Computed values

compound & space group & case & theory & result & experimental value \\
\hline
Mn2LaGe2 & I4/mmm, tetragonal & -1.5% (001) biaxial strain & DFT (PBE) & DOS near EF (about ±0.2 eV) 0.664 states/eV per atom; degree of spin polarisation around EF -27.32 %; maximum local spin moment 2.145 Bohr magnetons; energy relative to the unstrained structure 4.804 meV per atom; half-trace of the in-plane stress tensor (compression negative) -2.658 GPa & unstrained Mn2LaGe2 (I4/mmm): ordered moment 3 μB (for Mn, 2 K, neutron diffraction) \\
ZnGa2 & P4/mmm & - & DFT (PBEsol) & formation energy 0.03 eV atom⁻¹ & - \\